Compound	Symmetry	Method	Result	experiment
CaB2S4	No. 66	r²SCAN	elastic constant C44 20.9 GPa; elastic constant C55 28.9 GPa; elastic constant C66 35.1 GPa	-
barium indium oxide (BaIn2O4)	No. 62	r²SCAN	volume 14.2 Å³ per atom	BaIn2O4 (P21/c): volume = 14.68 Å³/atom (diffraction)
C3H4N3ORbS3	No. 2	r2SCAN+rVV10	elastic constant C24 -4.5 GPa; elastic constant C25 1.9 GPa; elastic constant C26 -3.6 GPa; elastic constant C34 5.1 GPa; elastic constant C35 -13.3 GPa; elastic constant C36 -3.6 GPa	-
Nb2Ru3Ga intermetallic	No. 123	r²SCAN	450 nm reflectance 56 %; 550 nm reflectance 56 %; 633 nm reflectance 55 %; 650 nm reflectance 55 %	-